Calculated properties

1. ThAuCsSe3 in Cmcm, No. 63, 197Au Mössbauer spectrum: r²SCAN+rVV10 quadrupole splitting (Au) -0.96 mm/s, field gradient Vzz (Au) -8.94 ×10²¹ V/m², field gradient's asymmetry (Au) 0.23
2. ceria (CeO2) in Fm-3m, on the r2SCAN structure: G0W0@HSE06 calculated least direct gap 3.91 eV; vs measured: smallest direct gap 3.27 eV (cubic fluorite, powder, UV-vis absorption)